Calculations on trigonal GeSb4Te7 (uniaxial strain ε = +2.4% along [1-100]) with r²SCAN+rVV10 yield an a-axis length of 4.342 angstrom, a unit-cell parameter c of 23.82 angstrom, a theoretical density of 6.296 g/cc, an average nearest-neighbor distance ⟨dNN⟩ of 3.010 angstrom, a minimum first-shell distance around Sb of 2.996 angstrom and a maximum first-shell Sb–neighbour separation r_max of 3.185 angstrom. In the lab, unstrained GeSb4Te7 (hexagonal, P-3m1) shows a = 4.21, c = 23.65 Å. In the lab, unstrained GeSb4Te7 (trigonal, P-3m1) shows a density of 6.503 g/cm³ (calculated from lattice parameters). Calculations on TeSe2 (R-3m) (+2% biaxial strain in the (0001) plane) with r²SCAN+D3(BJ) yield an a-axis length of 4.013 angstrom, a unit-cell parameter c of 18.40 angstrom, a theoretical density of 5.543 g/cc, an average nearest-neighbor distance ⟨dNN⟩ of 2.831 angstrom, a minimum first-shell distance around Te of 2.831 angstrom and a maximum first-shell Te–neighbour separation r_max of 2.831 angstrom. Calculations on ZrRuTe (F-43m) with r2SCAN yield an a-axis length of 6.294 angstrom, a theoretical density of 8.522 g/cc, an average nearest-neighbor distance ⟨dNN⟩ of 2.725 angstrom, a minimum first-shell distance around Ru of 2.725 angstrom and a maximum first-shell Ru–neighbour separation r_max of 2.725 angstrom. Calculations on Sn2TaNbO7 (Cm) with r2SCAN yield an a-axis length of 8.096 angstrom, a cell length b of 7.027 angstrom, a unit-cell parameter c of 5.479 angstrom, a theoretical density of 6.656 g/cc, an average nearest-neighbor distance ⟨dNN⟩ of 1.934 angstrom and a lattice angle β of the conventional cell of 93.85 degrees. With r2SCAN, we obtain for GaRhHfMg (F-43m, No. 216) an a-axis length of 6.442 angstrom, a theoretical density of 9.328 g/cc and an average nearest-neighbor distance ⟨dNN⟩ of 2.789 angstrom. With HSE06, we obtain for tetragonal InAgS2 an a-axis length of 5.915 angstrom, a unit-cell parameter c of 11.35 angstrom, a theoretical density of 4.797 g/cc, an average nearest-neighbor distance ⟨dNN⟩ of 2.502 angstrom and an average bond length from In to its 4 closest atoms of 2.476 angstrom. When it is measured, a = 5.829 Å and the density is 5 g/cm³ (chalcopyrite, low-temperature form). Calculations on Ag3SbS2Se2 (C2) with r2SCAN yield an a-axis length of 13.09 angstrom, a cell length b of 5.904 angstrom, a unit-cell parameter c of 5.965 angstrom, a theoretical density of 5.380 g/cc, an average nearest-neighbor distance ⟨dNN⟩ of 2.478 angstrom and a lattice angle β of the conventional cell of 116.7 degrees. With r2SCAN, we obtain for CoBi2O6 (P-31m) (+0.8% uniaxial strain along [0001]) an a-axis length of 5.444 angstrom and a theoretical density of 8.380 g/cc.